Computed values

formula & symmetry & theory & result & measured \\
\hline
CaFe2O4-type LiMn₂O₄ & - & r2SCAN+U & heat of formation -2.02 eV per atom & LiMn2O4 (Fd-3m): formation enthalpy -1381 kJ/mol (298 K) \\
cubic Rh₃₂Be₁₅Si₁₇ & Im3̄m & r2SCAN & atomic volume 11.6 Å^3/atom & - \\